Calculated properties

CaC2-III in C2/m / DFT (LDA) / average volume per atom: 15.1 Å3/atom [expt.: CaC2 (P-1): volume = 16.32 Å³/atom (diffraction)]
AgSbO3 in C2/m / HISS+SOC / average volume per atom: 14.0 Å3/atom [expt.: AgSbO3 (Fd-3m): volume = 13.44 Å³/atom (298 K, diffraction)]
Ti6Al2C in Fm-3m / MS-PBEl / average volume per atom: 15.7 Å3/atom
B3NP2 in Imm2 / DFT-r2SCAN / average volume per atom: 9.6 Å3/atom
Al2PAs in P-4m2, at 4 GPa / GFN1-xTB (tight binding) / average volume per atom: 20.4 Å3/atom
Cd2ZnSSe2 in P3m1 / DFT-PBEsol / average volume per atom: 25.0 Å3/atom
GaNaCs2F6 in Fm-3m / DFT-HSE06 / average volume per atom: 16.8 Å3/atom
SnIn3Ba2 in Cm / DFT-PBEsol / average volume per atom: 31.5 Å3/atom
ordered Ge0.125Si0.875 in P-4m2, biaxial ε∥ = +3%, (001) plane / Tersoff (force field) / average volume per atom: 20.9 Å3/atom
Mo2Ta in Cmmm / PET-OMAD-S (machine-learned potential) / average volume per atom: 16.0 Å3/atom
InAlPAs in Pmm2, -3.6% biaxial strain in the (010) plane / MACE-MPA-0+D3(BJ) (machine-learned potential) / average volume per atom: 23.1 Å3/atom
Zn2Be3Te5 in I-4m2 / DFT-r2SCAN / average volume per atom: 24.9 Å3/atom
InAgSeTe in I212121 / DFT (LDA) / average volume per atom: 29.7 Å3/atom
Zr2S in P63/mmc / DFT-PBEsol / average volume per atom: 19.7 Å3/atom
WMoGa2O8F2 in P-4m2, uniaxially strained by -1.6% along [100] / DFT-HSE06 / average volume per atom: 13.2 Å3/atom
GaAl2CaSi in I4mm / DFT-r2SCAN / average volume per atom: 19.3 Å3/atom
Ti3Co2Cu in P4/mmm / EAM (force field) / average volume per atom: 14.4 Å3/atom
rock salt CaO in Fm-3m / DFT-r2SCAN / average volume per atom: 13.8 Å3/atom [expt.: volume = 13.92 Å³/atom (298 K, diffraction)]
ordered Sn0.25Ge0.625Si0.125 in P3m1, uniaxially strained by -3% along [0001] / DFT-PBEsol / average volume per atom: 24.8 Å3/atom
HgBa2SOBr2 in Cm / DFT-PBEsol / average volume per atom: 29.9 Å3/atom
Na2KPOS3 in Cm, under 1 GPa / SevenNet-l3i5 (machine-learned potential) / average volume per atom: 21.8 Å3/atom
AuLaO2 in R-3m / DFT-r2SCAN / average volume per atom: 19.4 Å3/atom
Ge3SnSeTe3 in P4/mmm / DFT-HSE06 / average volume per atom: 27.0 Å3/atom
CsCu2VS4 in Ama2 / DFT-HSE06 / average volume per atom: 25.1 Å3/atom